[r2SCAN] rhombohedral LaRu₂BiO₆ (space group R32, No. 155): volume = 12 Å³/atom
[LAK] alpha-Sr₃P₂O₈, uniaxial strain ∥ [112̄0]: +2%: volume = 13 Å³/atom [observed: unstrained Sr3P2O8 (R-3m): volume 12.76 Å³/atom (diffraction)]
[LDA] orthorhombic Ge₃Si₃N₈ (space group Imm2, No. 44), +3% (001) biaxial strain: volume = 9 Å³/atom
[BLYP] orthorhombic TaNb₃C₂N₂ (space group Pmm2, No. 25), +1% (001) biaxial strain: volume = 12 Å³/atom
[GFN1-xTB (tight binding)] monoclinic In₂Ga₂AlAs₅ (space group Cm, No. 8) (remark: doubtful: the cell isn't fully relaxed): volume = 24 Å³/atom
[GFN1-xTB (tight binding)] 39R-SiC (space group R3m): volume = 11 Å³/atom [observed: SiC (P3m1): volume 10.35 Å³/atom (diffraction)]
[PBEsol] CuPt-ordered InAlP2 (space group R3m), at 1 GPa: volume = 23 Å³/atom
[PET-MAD-S 1.6 (machine-learned potential)] rhombohedral MgHgS₂ (space group R3m, No. 160), +1.5% (0001) biaxial strain: volume = 25 Å³/atom
[PBE] orthorhombic TaNbWC₃ (space group Imm2, No. 44): volume = 11 Å³/atom
[EAM (force field)] tetragonal FeAu₂Ni (space group P4/mmm, No. 123) (remark: not the ground state): volume = 14 Å³/atom
[PBE] orthorhombic NbMo₂Si₆ (space group C222, No. 21): volume = 14 Å³/atom
[PET-OMAD-S (machine-learned potential)] In3P2Sb (space group P3m1), +1% biaxial strain in the (0001) plane: volume = 29 Å³/atom
[SevenNet-l3i5 (machine-learned potential)] rhombohedral Ga₂Al₃As₃Sb₂ (space group R3m, No. 160): volume = 26 Å³/atom
[PBEsol] tetragonal PbTi₂ZrS₆ (space group P4/mmm, No. 123): volume = 19 Å³/atom
[PBEsol] orthorhombic RuPtO₄ (space group Cmmm, No. 65), uniaxial strain ∥ [010]: +0.5%: volume = 11 Å³/atom
[PBEsol] ZrNbO4 (space group P21/m), at 6 GPa: volume = 10 Å³/atom
[PBEsol] SnSi5C6 (space group P3m1), -3% uniaxial strain along [1-100]: volume = 11 Å³/atom
[PBEsol] Sb2O3 (space group P-3m1): volume = 14 Å³/atom [observed: Sb2O3 (Fd-3m): volume 17.17 Å³/atom (diffraction)]
[PBEsol] orthorhombic Bi₃Cu₃Sn₂ (space group Pmm2, No. 25): volume = 23 Å³/atom
[r2SCAN] monoclinic In₆PNAs₂Sb₂ (space group Cm, No. 8): volume = 27 Å³/atom
[PBE] C40 VSi₂ (space group P6₄22, No. 181): volume = 13 Å³/atom [observed: volume 12.82 Å³/atom (diffraction)]
[AM05] Hg2STe (space group P4/nmm), at 3 GPa: volume = 23 Å³/atom
[GFN1-xTB (tight binding)] rhombohedral In₅P₃As₂ (space group R3m, No. 160): volume = 27 Å³/atom
[PBE+D3(BJ)] AuAlO2 (space group R3m), at 4.5 GPa: volume = 11 Å³/atom